DFT results

zinc blende CdS / RPBE / volume: 27.4 Å³/atom; vs measured: volume = 24.81 Å³/atom (diffraction)
Ga2AlP2As (space group P3m1), at 4 GPa / PBEsol / volume: 20.1 Å³/atom
InGaO3 (space group C2/m) / MACE-MPA-0 (machine-learned potential) / volume: 12.0 Å³/atom; vs measured: InGaO3 (P63/mmc): volume = 11.42 Å³/atom (diffraction)
Zn3STe2 (space group C222), under biaxial strain of +2.4% in the (001) plane / AM05 / volume: 25.5 Å³/atom
Sc2InGaN4 (space group Cmmm) / PBE / volume: 11.6 Å³/atom
barium titanium oxide BaTiO3 (space group Amm2), under biaxial strain of +2% in the (100) plane / PBEsol / volume: 13.2 Å³/atom; vs measured: unstrained BaTiO3 (Amm2): volume = 12.87 Å³/atom (diffraction)
ordered W0.2Mo0.8S2 (space group Cm) / GFN1-xTB (tight binding) / volume: 17.5 Å³/atom
thortveitite-type In2Si2O7, under biaxial strain of +2% in the (001) plane / PET-MAD-S 1.6 (machine-learned potential) / volume: 12.2 Å³/atom; vs measured: unstrained In2Si2O7 (C2/m): volume = 11.89 Å³/atom (300 K, diffraction)
intermetallic Fe2PtPd (space group P4/mmm) / optB86b-vdW / volume: 13.6 Å³/atom
C15 Pt2Na (space group Fd-3m) / AM05 / volume: 17.4 Å³/atom; vs measured: volume = 17.45 Å³/atom (diffraction)
intermetallic AlCu (space group P-6m2) / PET-OMat-S (machine-learned potential) / volume: 13.5 Å³/atom; vs measured: AlCu (C2/m): volume = 14.03 Å³/atom (diffraction)
LuYSi2O7 (space group C2) / r2SCAN / volume: 12.8 Å³/atom
Cu / GFN1-xTB (tight binding) / volume: 14.0 Å³/atom; vs measured: volume = 11.81 Å³/atom (diffraction)
GaBNAs (space group P-6m2), at 1.5 GPa / PBE+D3(BJ) / volume: 16.1 Å³/atom
lanthanum titanium bismuth oxide La2TiBiO6 (space group P4/mmm) / MACE-MPA-0 (machine-learned potential) / volume: 15.0 Å³/atom
zirconium tantalum silicide ZrTa2Si6 (space group C222) / SevenNet-l3i5 (machine-learned potential) / volume: 15.3 Å³/atom
TiLa4CAs4 (space group P-6m2), pressurized to 6 GPa / PET-OMat-S (machine-learned potential) / volume: 29.3 Å³/atom
cubic ZrPbO3 / LAK / volume: 14.7 Å³/atom; vs measured: ZrPbO3 (Pbam): volume = 14.25 Å³/atom (300 K, diffraction)
Ge2Bi2Te5 (space group Cm) / LDA / volume: 31.0 Å³/atom
B2 MgAg (space group Pm-3m) / LDA / volume: 16.9 Å³/atom; vs measured: volume = 17.64 Å³/atom (diffraction)
tungsten germanide W2Ge (space group Ibam) / AM05 / volume: 15.0 Å³/atom
Cu2MgSiO4 (space group P-3m1), pressurized to 4 GPa / MACE-MPA-0 (machine-learned potential) / volume: 10.6 Å³/atom
rock salt MgSe (space group Fm-3m), uniaxial strain ∥ [110]: +0.75% / PET-OMat-S+D3(BJ) (machine-learned potential) / volume: 20.0 Å³/atom
CuAu-I ordered In0.5Ga0.5As (space group P-4m2), under biaxial strain of +1.5% in the (001) plane / r2SCAN / volume: 25.9 Å³/atom
magnesium tin oxide MgSnO3 (space group R3m) / r2SCAN / volume: 13.3 Å³/atom
intermetallic Cd5Ga3 (space group Pmmm) / PET-MAD-S 1.6 (machine-learned potential) / volume: 20.5 Å³/atom
ordered Sn1.5Ge1.5N4 (space group R3), under biaxial strain of -2.4% in the (0001) plane / PET-OMat-S (machine-learned potential) / volume: 13.1 Å³/atom
Sr2RuO2S2 (space group Imm2), +0.5% uniaxial strain along [001] / PBE / volume: 18.6 Å³/atom
strontium titanium tin oxide Sr2TiSnO6 (space group P4/mmm) / PBEsol / volume: 12.6 Å³/atom
ordered Ta0.75Nb0.25N (space group Pmm2) / PBE / volume: 10.9 Å³/atom
tungsten phosphide WP (space group P63mc) / PBE / volume: 16.3 Å³/atom; vs measured: WP (Pnma): volume = 14.39 Å³/atom (diffraction)
Sn2GeSiO8 (space group I-4) / PBEsol / volume: 10.1 Å³/atom